{"formula": "Sc2SbTe", "sg": "P-6m2, no. 187", "xc": "DFT (r2SCAN)", "calculated band gap [eV]": 0.0}
{"formula": "Zn2TiSnO6", "sg": "R3", "xc": "PBEsol+DMFT", "calculated band gap [eV]": 4.0}
{"formula": "3R-WS2", "sg": "R3m", "case": "+4.5% shear strain between [11-20] and [0001]", "experimental value": "unstrained WS2 (3R, R3m): optical gap = 2.07 eV", "xc": "HSE06+D3", "calculated band gap [eV]": 1.7}
{"formula": "Ag2Rh5", "sg": "I4/mmm, no. 139", "case": "+3% [001] uniaxial strain", "xc": "hybrid DFT (HSE06)", "calculated band gap [eV]": 0.0}
{"formula": "ZrAlB4", "sg": "Pmmm, no. 47", "case": "superlattice period 1 + 1", "xc": "MS-PBEl", "calculated band gap [eV]": 0.0}
{"formula": "Pb3Zn2Te5", "sg": "R3m, no. 160", "xc": "HISS+SOC", "calculated band gap [eV]": 1.0}
{"formula": "monoclinic Cu2SiS3", "case": "ε_biax = +3% in the (001) plane", "experimental value": "unstrained Cu2SiS3 (Cc): band gap = 2.56 eV (powder)", "xc": "WC", "calculated band gap [eV]": 1.0}
{"formula": "ordered K0.5Na0.5CuTe", "sg": "P-3m1, no. 164", "xc": "r2SCANh", "calculated band gap [eV]": 1.7}